{"compound": "Pd4MgO8", "space_group": "R-3m, #166", "method": "r²SCAN", "density [g/cm³]": 5.948, "mean distance to the nearest neighbour [Å]": 2.037, "lattice constant a [Å]": 6.145, "lattice constant c [Å]": 14.80, "mean distance from the Mg site to its 6 nearest neighbours [Å]": 2.119}
{"compound": "Zr2Sr3O7", "space_group": "I4/mmm, #139", "method": "r²SCAN", "formation energy [eV per atom]": -3.50}
{"compound": "PbLa2SrO6", "space_group": "R-3, #148", "method": "r²SCAN", "elastic Debye temperature [K]": 331.0}
{"compound": "Li2Pb2STeF2", "space_group": "P4mm, #99", "method": "r2SCAN+rVV10", "volume [Å³ per atom]": 19.6}
{"compound": "Cd2HgZnS4", "space_group": "R3m", "method": "HSE", "lattice constant a [Å]": 4.085, "lattice constant c [Å]": 40.24, "density [g/cm³]": 5.303, "mean distance to the nearest neighbour [Å]": 2.474}
{"compound": "PbRbAs", "space_group": "P63mc, #186", "method": "MVS", "electron effective mass [electron masses]": 0.18}
{"compound": "C14H14Cl2HgN2O", "space_group": "P-1", "system": "at 3 GPa", "method": "r2SCAN+D3(BJ)", "remark": "doubtful: the cell isn't fully relaxed", "theoretical band gap [eV]": 2.21}
{"compound": "Al2ScBaO6", "space_group": "R-3, #148", "method": "r²SCAN", "theoretical band gap [eV]": 0.00}
{"compound": "Ga2In2As3Sb", "space_group": "P3m1", "method": "GGA-PBEsol", "lowest optical phonon at the zone centre (negative if imaginary) [cm⁻¹]": 35.19}
{"compound": "CoLu", "space_group": "Cmcm, #63", "method": "r²SCAN", "formation energy [eV per atom]": -0.12}
{"compound": "ordered Si0.5Ge0.5O2", "space_group": "Cmmm, #65", "method": "PBEsol0", "theoretical smallest direct gap [eV]": 5.637}
{"compound": "GaCuMg6", "space_group": "Amm2, #38", "system": "sheared by +2.25% between the [100] and [010] axes", "method": "revTPSS", "remark": "doubtful: the k-mesh, or the interpolation on it, may be too coarse", "density of states within about 0.2 eV of the Fermi level [states/eV per atom]": 0.291}
{"compound": "bismuth diselenide", "space_group": "C2/m, #12", "system": "(001) in-plane biaxial strain of +0.75%", "method": "r2SCAN+D3(BJ)", "hole mass (harmonic mean over directions) [m_e]": 0.245, "energy relative to the unstrained cell [meV/atom]": 0.947, "mean in-plane stress, positive in tension [GPa]": 0.764}
{"compound": "Pt2PN3", "space_group": "P21, #4", "method": "r²SCAN", "volume [Å³ per atom]": 11.0}
{"compound": "Al3S4", "space_group": "C2/m", "system": "on the lattice of Sc3S4", "method": "vdW-DF2", "density of states within about 0.2 eV of the Fermi level [states/eV per atom]": 0.207}
{"compound": "PtHfGe", "space_group": "Pnma, #62", "system": "in the WPtGe lattice", "method": "PET-MAD-S 1.6 (machine-learned potential)", "bulk modulus [GPa]": 249}
{"compound": "CoCu4Al5", "space_group": "C2/m", "method": "HISS", "theoretical band gap [eV]": 0.00}
{"compound": "MgCr4", "space_group": "I4/m, #87", "system": "in the Cr4Al lattice", "method": "DFT-LDA", "density of states within about 0.2 eV of the Fermi level [states/eV per atom]": 0.834}
{"compound": "Pt2Pu", "space_group": "Fd-3m, #227", "method": "HISS", "theoretical band gap [eV]": 0.00, "experiment": "band gap 0 eV (MgCu2 type, metallic, no gap)"}
{"compound": "HgPb4S3Se2", "space_group": "I4mm, #107", "method": "PET-OMat-S (machine-learned potential)", "shear modulus (Hill average) [GPa]": 19.68, "Young's modulus (Hill average) [GPa]": 50.12, "elastic constant C11 [GPa]": 80.50, "elastic constant C12 [GPa]": 45.75, "elastic constant C13 [GPa]": 18.06, "elastic constant C33 [GPa]": 40.60}
{"compound": "Hf2GeSiO8", "space_group": "P-4m2, #115", "system": "(001) in-plane biaxial strain of +1%", "method": "mBJ", "electron effective mass [electron masses]": 0.70}
{"compound": "1T''-niobium ditelluride", "system": "+0.75% uniaxial strain parallel to [010]", "method": "r²SCAN", "lattice constant a [Å]": 15.00, "lattice constant b [Å]": 3.721, "lattice constant c [Å]": 9.606, "density [g/cm³]": 6.963, "mean distance to the nearest neighbour [Å]": 2.751, "shortest distance from Nb to its first shell of neighbours [Å]": 2.675, "experiment": "NbTe2 (C2/m): a = 19.436, b = 3.645, c = 9.327 Å (single crystal, 295 K, single-crystal XRD, on the paper's own axes); unstrained NbTe2 (C2/m): density 7.6 g/cm³"}
{"compound": "Pd5ZnBi", "space_group": "P4/mmm", "method": "MS0", "reflectance at 589 nm [%]": 67.61, "refractive index at 589 nm": 2.543, "extinction coefficient at 589 nm": 4.341, "refractive index at 193 nm": 1.209, "extinction coefficient at 193 nm": 1.636}
{"compound": "ordered Sr0.2Ca0.8Ag", "space_group": "P4/mmm, #123", "system": "+1% biaxial strain parallel to (001), zero out-of-plane strain", "method": "GGA-PBEsol", "remark": "doubtful", "density of states within about 0.2 eV of the Fermi level [states/eV per atom]": 0.695}
{"compound": "NiCs2TeO6", "space_group": "P-3m1, #164", "system": "in the Cs2PdTeO6 lattice", "method": "r²SCAN", "elastic constant C33 [GPa]": 203.1, "elastic constant C44 [GPa]": 11.18, "Poisson's ratio (Hill average)": 0.250, "longitudinal speed of sound in a polycrystal [km/s]": 3.452, "transverse speed of sound in a polycrystal [km/s]": 1.994, "elastic Debye temperature [K]": 246.0}
{"compound": "V5Se2S2", "space_group": "C2/m, #12", "system": "+3.6% biaxial strain parallel to (001), zero out-of-plane strain", "method": "PET-OMat-S (machine-learned potential)", "energy relative to the unstrained cell [meV/atom]": 27.55, "mean in-plane stress, positive in tension [GPa]": 7.735}
{"compound": "CoBaO2", "space_group": "Cmme, #67", "system": "(010) in-plane biaxial strain of -0.75%", "method": "HSE", "remark": "doubtful: the cells may be in different spin or electronic states, so their differences needn't come from the stated change", "largest spin moment on one atom [μB]": 2.611}
{"compound": "Pt3Pd3Cr2", "space_group": "Fmmm, #69", "system": "magnetic ordering: ferromagnetic", "method": "GGA-PBEsol", "lattice constant a [Å]": 7.685, "lattice constant b [Å]": 7.691, "lattice constant c [Å]": 7.695, "density [g/cm³]": 14.73, "mean distance to the nearest neighbour [Å]": 2.718}
{"compound": "Sn4Mo3ReW4", "space_group": "Amm2, #38", "system": "(100) in-plane biaxial strain of +0.75%", "method": "r²SCAN", "longest distance from Re to its first shell of neighbours [Å]": 3.186, "strain normal to the (100) plane [%]": -0.474}
{"compound": "C3H5AuClN", "space_group": "P21/m, #11", "method": "optB88-vdW", "remark": "doubtful", "electron effective mass [electron masses]": 2.27}
{"compound": "HfZr2TiO8", "space_group": "C222", "method": "GGA-PBEsol", "volume [Å³ per atom]": 13.4}
{"compound": "CoCs2SeSF", "space_group": "Cm, #8", "method": "WC", "theoretical smallest direct gap [eV]": 0.842}